First-principles data

Li2MnN2 [Ibam, orthorhombic], metal: Li | r2SCAN | reduction limit against Li: 0.82 V | capacity for Li of the first step of reduction: 92 mAh/g | oxidation limit against Li: 1.01 V | capacity for Li of the first step of oxidation: 554 mAh/g
BaO4Y2 [Cmcm, orthorhombic] | r2SCAN | density: 5.69 g/cm³ | cohesive energy: 6.63 eV/atom
1T-PtSe2 | r2SCAN+D4 | net moment: 0.0 μB per atom
Al5HfNi2 [I4/mmm, tetragonal] | r2SCAN | energy of formation: -0.6 eV per atom
CoMnF8 [P-1] | r2SCAN+U | calculated least direct gap: 0.31 eV
K7LiSi8 [Pa-3, cubic] | r2SCAN | energy of formation: -0.2 eV per atom
InNaO6Te2 [Pbca, orthorhombic] | r2SCAN+rVV10 | shear modulus: 30 GPa | Young's modulus: 76 GPa
Pb2PdTl [Cmce, orthorhombic] | r2SCAN | volume: 26 Å³ per atom
CdI2-type HfTe2 | HSE06 | calculated band gap: 0.0 eV
FeO2Tl [Ima2, orthorhombic] | r2SCAN | calculated least direct gap: 2.42 eV
GaNiSc [P-62m, hexagonal] | r2SCAN | shear modulus: 45 GPa | Young's modulus: 120 GPa
La2Al2I [P63/mmc] | PBE | volume: 30 Å³ per atom [measured: volume 29.14 Å³/atom (diffraction)]
AuCl4PdRb [P21/c, monoclinic] | r2SCAN | volume: 28 Å³ per atom
CrB-type SiZr | PBE | net moment: 0.0 μB per atom
AgBa2Sb [Fm-3m, cubic] | HSE06 | calculated band gap: 0.5 eV
Au2BaNaSb2 [P-3m1, trigonal] | r2SCAN+rVV10 | energy of formation: -0.7 eV per atom